Simulation summary

Within N12, the (010) surface of InSb3Se6 (P21/m) (4.1 Å film) is found to have a CBM depth below vacuum of 3.55 eV.
A neutral vacancy on the magnesium sublattice (next to 1 Bi, 1 In and 10 Mg) in Mg₁₄InBi (P-6m2) (simulation box of 48 atoms) was studied in vdW-DF-cx (remark: doubtful), where its DOS within ~0.4 eV of EF equals 0.412 states/eV per atom.
Within GGA-PBEsol, a neutral vacancy on the gallium sublattice (site 2 of 8) in Ga₈As₇Sb (Pm) (32-atom cell, μi = μi(pure element)) (remark: doubtful) is found to have a defect formation energy of 2.62 eV.
Within HSE06, MgScIrPt (P4mm) is found to have a DOS within ~0.4 eV of EF of 0.181 states/eV per atom.
Experimentally, undoped MgSiAs2 (I-42d) has a band gap of 1.83 eV. A chlorine dopant on an arsenic site in chalcopyrite MgSiAs₂ (I-42d) (dopant: Cl, 5%) was studied in DD-RSH-CAM, where its calculated max. energy gap near EF equals 1.671 eV and its calculated electronic gap between occupied and empty levels equals 1.671 eV.
A neutral scandium-on-yttrium antisite (site 2 of 2) in Y₃Sc₄N₇ (R-3m) (42-atom cell, μi = μi(pure element)) was studied in HSE06 (remark: doubtful: it includes the strain energy of another functional's geometry), where its defect formation energy equals -0.43 eV.
Sr₄SbAsBr₂ (I-4m2) was studied in SevenNet-0 (machine-learned potential), where its bulk modulus B0 equals 40 GPa.
Within GGA-PBEsol, Pd6Ge2Sb (P-62m) is found to have a frequency of the lowest Γ-point optical mode (negative values denote imaginary frequencies) of 53.83 cm-1.